{"compound": "La12CoNi9Ir2Al12", "space_group": "Pm", "system": "(10-1) surface plane", "method": "r²SCAN", "remark": "on the La3CoNi2 side of (10−1), C next to Co and La, H to Co", "DFT-r2SCAN reaction barrier for CH4 dissociation starting from the free molecule and clean surface [eV]": 0.28, "CH4 dissociation barrier relative to the adsorbed molecule at the r2SCAN level [eV]": 0.43, "DFT-r2SCAN transition-state energy for bond cleavage in CH4 [eV]": 0.28}
{"compound": "Lu2Al2C3", "space_group": "R-3m", "method": "r²SCAN", "E_form [eV/atom]": -0.55}
{"compound": "La5RuS4", "space_group": "I4/m", "method": "r²SCAN", "energy relative to the most stable decomposition products [meV/atom]": 38}
{"compound": "Sn3V4O16", "space_group": "C2/m", "system": "gap: HSE06, wavelength: 589, thickness: 500", "method": "r2SCAN with independent particles and HSE06's gap, at 589 nm", "sub-direct-gap refractive index n(589 nm)": 2.05, "birefringence Δn at 589 nm for a photon energy below the direct gap": 0.078}
{"compound": "Nd2Ti2O7 pyrochlore", "method": "HSE06", "remark": "4f moments left out", "total magnetic moment per atom [μB/atom]": 0.00}
{"compound": "YSc3O6", "space_group": "P2_1/m", "method": "r²SCAN", "elongation of the equilibrium crystal habit": 1.18, "particle flatness (Wulff model)": 1.02, "percentage of total facet area from the dominant form in the equilibrium morphology [%]": 30, "weighted surface energy of the Wulff shape [J/m^2]": 1.38, "E_form (5 nm NP) [eV/atom]": -3.691, "sphericity of the equilibrium crystal shape": 0.92}
{"compound": "CuInTe2", "space_group": "I-42d", "method": "r²SCAN", "bulk modulus [GPa]": 49, "lab value": "bulk modulus 45 GPa (at room temperature)"}
{"compound": "NaAg2Mg2Ga3S8", "space_group": "Pc", "method": "HSE06", "total magnetic moment per atom [μB/atom]": 0.00}
{"compound": "Gd7AlV8O32", "space_group": "Fmm2", "system": "(010) surface", "method": "r²SCAN", "surface energy γ [J/m^2]": 0.55}
{"compound": "Pb4HfTi3O16", "space_group": "P2/c", "method": "r2SCAN+rVV10", "modulus of rigidity (G) [GPa]": 65, "elastic modulus [GPa]": 172}
{"compound": "Zr2GePS2", "space_group": "P-4m2", "method": "r²SCAN", "total magnetic moment per atom [μB/atom]": 0.00}
{"compound": "NaYAgScO4", "space_group": "P21/m", "method": "r²SCAN", "volume per atom [Å3/atom]": 13.9}
{"compound": "KZnSiO2(BO3)", "space_group": "P65", "system": "no spin", "method": "r²SCAN", "E_form [eV/atom]": -2.36}
{"compound": "TcSi22O44(PO4)", "space_group": "C2", "method": "r²SCAN", "remark": "the magnetic order is undecided", "largest atom-resolved magnetic moment [μ_B]": 2.15, "μ0M [T]": 0.05, "energy by which FM order is favored over the best competing order [meV per magnetic atom]": 0.0}
{"compound": "SrSnTe2", "space_group": "P-3m1", "method": "HSE06", "calculated smallest direct band-gap energy Eg,dir [eV]": 0.96, "calculated band-gap energy (incl. SOC) [eV]": 0.77}
{"compound": "Cd3Zn7Cl16", "space_group": "P-1", "method": "DD-r2SCANH with spin-orbit coupling", "calculated electronic band gap [eV]": 4.34}